Formula  Symmetry  Case  Functional  Remark  Atomic volume [Å³ per atom]  experimental value
Nb5Ta2  I4/mmm  -2% isotropic strain within the (001) plane  r2SCAN meta-GGA  -  17.7  -
Ga3PAs2  I-4m2  -  r2SCAN meta-GGA  -  21.9  -
Sc2Rh4ZnIn  R-3m  -  HSE06 hybrid DFT  -  15.6  -
ordered TiNiGe0.25Si0.75  Pm  -1% uniaxial deformation along [100]  DFT (PBEsol)  -  12.9  -
rock-salt magnesium monosulfide  -  -  HSE06 hybrid DFT  -  17.5  volume 17.61 Å³/atom (diffraction)
AlIrCl6  C2/m  -  r2SCAN+rVV10  -  22.0  -
Al3Pt2  P-3m1  +1% uniaxial deformation along [11-20]  PET-MAD-S 1.6 (machine-learned potential)  -  16.1  -
Hf3Ge2  P4/mbm  2.5 GPa  PET-OMAD-S (machine-learned potential)  -  18.0  -
SnZn2Ba2  C2/c  -  PET-OMAD-S (machine-learned potential)  -  29.1  -
dithallium oxide  R-3m  +0.75% uniaxial deformation along [11-20]  DFT-LDA  -  21.6  unstrained Tl2O (R-3m): volume 22.51 Å³/atom (diffraction)
TiCr2NiO6  R3  -  HSE06 hybrid DFT  -  9.8  -
vanadium digermanide  P6222  +1% isotropic strain within the (0001) plane  DFT (PBEsol)  -  14.4  -
RhPtNiGa  F-43m  +2.25% biaxial strain in the (110) plane  r2SCAN meta-GGA  -  13.7  -
VCrFe4Pt18  I4/mmm  -0.8% biaxial strain in the (001) plane  PET-OMat-S (machine-learned potential)  not the ground state  14.8  -
PbInTlCaBr6  R3  -  r2SCAN meta-GGA  -  37.0  -
Pb2AgCu3Te6  P1  -  DFT (PBEsol)  -  30.0  -
Ag4Pd4Mg  I4/mmm  -3% isotropic strain within the (110) plane  EAM (force field)  -  16.1  -
Pt5Pd3Fe  Imm2  FM  HSE06 hybrid DFT  -  14.8  -
ZnMoCl6  R-3  -  DFT (PBEsol)  -  21.4  -
AlCuIrNb  P-43m  -  r2SCAN meta-GGA  -  14.9  -
BiSF  P3m1  -  MACE-MPA-0+D3(BJ) (machine-learned potential)  -  21.1  -
Sn6Cu3Pd2Co  P3m1  -  DFT (PBEsol)  -  18.4  -
AlRhRuTi  F-43m  +1.2% isotropic strain within the (110) plane  MS0  -  14.0  -
InAlBi2  Fdd2  -  MACE-MPA-0 (machine-learned potential)  -  36.2  -